Ga2AlSbAs2 (Imm2), (010) surface plane, slab thickness = 18.8 Å; HSE06@PBE; valence band maximum below the vacuum level 5.04 eV
MgSiN2 (R3m), (11-20) surface plane, slab thickness = 6.2 Å; DFT-PBEsol; valence band maximum below the vacuum level 4.97 eV
MgHf2O5 (Cmcm), (001) surface plane, slab thickness = 10.4 Å; DFT-PBEsol; valence band maximum below the vacuum level 5.43 eV
Zn2PI (R3m), freestanding sheet, 4 ML; r²SCAN+D3(BJ) (remark: doubtful); valence band maximum below the vacuum level 3.98 eV
beta-MgCl2 (P-3m1), sheet, 4 layers; rVV10; valence band maximum below the vacuum level 8.13 eV
InAl2PAs2 (Imm2), (100) surface, 4.1 Å film; DFT-HSE06; valence band maximum below the vacuum level 6.01 eV
CdSnP2 (P3m1), (11-20) surface plane, slab thickness = 8.3 Å; DFT-PBEsol; valence band maximum below the vacuum level 5.13 eV
La2FeAlO6 (R-3), (11-20) surface plane, slab thickness = 11.1 Å; HSEsol (remark: not the ground state); valence band maximum below the vacuum level 6.68 eV
w-BN, (11-20) surface plane, slab thickness = 5.1 Å; DFT-PBE; valence band maximum below the vacuum level 6.56 eV
CsKSe (F-43m), (110) surface plane, slab thickness = 5.7 Å; DFT-PBEsol; valence band maximum below the vacuum level 3.19 eV
Ge2STe (Cm), (010) surface, 11.9 Å film; TPSS; valence band maximum below the vacuum level 4.78 eV
ordered Zr0.5Ti0.5O2 (C2/m), (100) surface plane, slab thickness = 6.1 Å; DFT-PBEsol; valence band maximum below the vacuum level 7.64 eV
wurtzite CdSe (P63mc), (11-20) surface, 4.3 Å film; BLYP+D3(BJ); valence band maximum below the vacuum level 5.81 eV [experimental value: CdSe (P63mc): ionisation energy = 6.62 eV (photoemission)]
SnGeSb4Te8 (C2/m), freestanding sheet, 1-layer-thick film; DFT (LDA); valence band maximum below the vacuum level 4.78 eV
B2NP (R3m), (11-20) surface, 8.7 Å film; PW91; valence band maximum below the vacuum level 4.83 eV
Pb2SeTe (P-1), (001) surface, 21.8 Å film; DFT-PBEsol; valence band maximum below the vacuum level 4.08 eV
MgNb2O6 (P-42_1m), (100) surface plane, slab thickness = 4.8 Å; DFT-PBE; valence band maximum below the vacuum level 8.19 eV
M'-YTaO4, (010) surface plane, slab thickness = 16.3 Å; DFT-PBEsol; valence band maximum below the vacuum level 7.63 eV
Li3Sb (P6_3/mmc), (11-20) surface plane, slab thickness = 6.8 Å; HSE06@PBE; valence band maximum below the vacuum level 4.52 eV [experimental value: Li3Sb (α, Na3As type, P63/mmc): ionisation energy = 3.9 eV (photoemissive threshold)]
MgZnO2 (R3m), (11-20) surface, 4.9 Å film; DFT-r2SCAN; valence band maximum below the vacuum level 5.73 eV
MgCdSTe (P3m1), (11-20) surface plane, slab thickness = 6.5 Å; DFT-PBEsol; valence band maximum below the vacuum level 5.80 eV
Si2CGe (P3m1), (11-20) surface plane, slab thickness = 3.4 Å; DFT-PBE; valence band maximum below the vacuum level 4.47 eV
ordered KCl0.5Br0.5 (P4/mmm), (110) surface plane, slab thickness = 9.8 Å; HSE06@PBE; valence band maximum below the vacuum level 7.01 eV
GaAl2Sb3 (P3m1), (11-20) surface plane, slab thickness = 8.7 Å; DFT-PBEsol; valence band maximum below the vacuum level 4.77 eV